Computed values

TmBiO₃ in #161 / HSE06 hybrid DFT (remark: 4f levels left out) / calculated smallest direct band-gap energy E_g,dir: 4.47 eV / calculated band gap with SOC: 3.91 eV
Lu₃SbO₇ in #63 / HSE06 hybrid DFT / calculated smallest direct band-gap energy E_g,dir: 4.93 eV
CdAl4O7 in C2/c / HSE06 hybrid DFT / calculated smallest direct band-gap energy E_g,dir: 4.92 eV
AgSbTe in #62 / HSE06 hybrid DFT / calculated smallest direct band-gap energy E_g,dir: 0.15 eV / calculated band gap with SOC: 0.00 eV
K₆CdTe₄ in #186 / HSE06 hybrid DFT / calculated smallest direct band-gap energy E_g,dir: 2.38 eV; vs experimental value: band gap 2.51 eV (powder, optical)
Li2Ba5W3O15 in P63mc / HSE06 hybrid DFT / calculated smallest direct band-gap energy E_g,dir: 3.40 eV
Ba2Cu2HfSe5 in C2/m / HSE06 hybrid DFT / calculated smallest direct band-gap energy E_g,dir: 1.06 eV
Na2Ba6Nb2O9(PO4)2 in P-3m1 / HSE06 hybrid DFT / calculated smallest direct band-gap energy E_g,dir: 4.75 eV / calculated band gap with SOC: 4.74 eV / mass density: 5.39 g/cm^3 / formation energy ΔE_cp relative to the most competing phases: -27 meV atom⁻¹